crystal & symmetry & case & method & remark & result & observed \\
\hline
GeSiCSn & No. 115 & - & DFT (r2SCAN) & - & lattice constant a 3.684 Å; lattice constant c 10.75 Å; density 5.269 g/cm³; mean distance to the nearest neighbour 2.214 Å & - \\
Ba2AuIn3 & Cm & -1.5% biaxial strain in the (001) plane & hybrid DFT (HSE06) & - & calculated band gap 0.0 eV & - \\
SnCo$_{2}$Y & No. 225 & - & MACE-MPA-0 (machine-learned potential) & without LO-TO splitting & top optical phonon 193 cm⁻¹ & - \\
HfSn$_{2}$O$_{4}$ & No. 135 & - & hybrid DFT (HSE06) & - & volume 17 Å³ per atom & - \\
TiZr$_{2}$Te$_{6}$ & No. 12 & - & BEEF-vdW & - & calculated band gap 0.0 eV & - \\
LiTi & No. 129 & - & PBEsol+DMFT & - & largest lasting moment of a d shell in the paramagnet 0.135 μB; largest instantaneous moment of a d shell 1.692 μB; mass enhancement of the quasiparticles 1.134 & - \\
InSiTe$_{3}$ & No. 162 & under biaxial strain of +2.4% in the (0001) plane, other dimensions fixed & HSE03 & - & calculated smallest direct gap 1.164 eV & - \\
Al$_{3}$Rh & No. 15 & - & HISS & - & volume 14 Å³ per atom & - \\
CoFePt2 & I-4m2 & - & PET-OMat-S (machine-learned potential) & not the ground state & shear modulus (Hill average) 74.07 GPa; Young's modulus (Hill average) 187.1 GPa; elastic constant C11 170.4 GPa; elastic constant C12 112.4 GPa; elastic constant C13 98.60 GPa; elastic constant C33 232.6 GPa & - \\
α-vanadium pentoxide & - & under +2.25% shear between [010] and [100] & hybrid DFT (HSE06) & - & calculated band gap 3.4 eV & unstrained V2O5 (orthorhombic alpha-V2O5, Pmmn): optical gap = 2.47 eV (powder, UV-Vis absorption) \\
LiIrIn2 & Fm-3m & - & LDA (VWN) & - & density of states within about 0.2 eV of the Fermi level 0.365 states/eV per atom; mean Fermi velocity 8.917 10⁵ m/s & - \\
RhKSe$_{2}$ & No. 166 & - & MACE-MPA-0 (machine-learned potential) & - & energy of formation -0.7 eV per atom & - \\
Al$_{2}$PAs & No. 156 & under uniaxial strain of +3% in the [0001] direction & DFT (PBEsol) & without LO-TO splitting & top optical phonon 407 cm⁻¹ & - \\
gallium antimonide & No. 166 & under uniaxial strain of +1% in the [0001] direction & HSE12s & - & calculated smallest direct gap 0.674 eV & unstrained GaSb (sphalerite, F-43m): band gap = 0.7 eV \\
Ra2SrHf2O7 & I4/mmm & - & hybrid DFT (HSE06) & - & energy of formation -3.2 eV per atom & - \\
CdCu$_{2}$Cl$_{4}$ & No. 111 & - & PET-OMAD-S (machine-learned potential) & - & bulk modulus 24 GPa & - \\
HgNa$_{2}$Te$_{2}$ & No. 11 & - & SG4 & - & calculated band gap 0.0 eV & - \\
ScSbSe3 & P21/m & +1% uniaxial strain along [100] & DD-RSH-CAM & - & calculated smallest direct gap 1.557 eV & - \\
PtSnHfSe$_{6}$ & No. 8 & fixed TiSnPtSe$_{6}$ cell & rVV10 & without LO-TO splitting & top optical phonon 235 cm⁻¹ & - \\
NaRuF6 & R-3 & -1% biaxial strain in the (0001) plane & DFT (LDA) & - & net moment 0.4 μB per atom & - \\
dinickel boride & No. 140 & +2.4% [001] uniaxial strain, lateral dimensions fixed & OFR2 & - & density of states within about 0.2 eV of the Fermi level 0.597 states/eV per atom; energy relative to the unstrained cell 5.468 meV/atom; uniaxial stress, positive in tension 8.675 GPa & - \\
In$_{3}$Cu$_{3}$Au$_{2}$AgY$_{3}$ & No. 44 & - & DFT (r2SCAN) & - & density 9.203 g/cm³; mean distance to the nearest neighbour 2.902 Å; lattice constant a 4.802 Å; lattice constant b 14.43 Å; lattice constant c 6.790 Å; mean distance from Ag to its 8 nearest neighbours 2.951 Å & - \\
InGa$_{2}$PBi$_{2}$ & No. 156 & - & PET-MAD-S 1.6 (machine-learned potential) & without LO-TO splitting & top optical phonon 325 cm⁻¹ & - \\
SnGaCu & No. 216 & - & DFT (LDA) & - & bulk modulus 89 GPa & - \\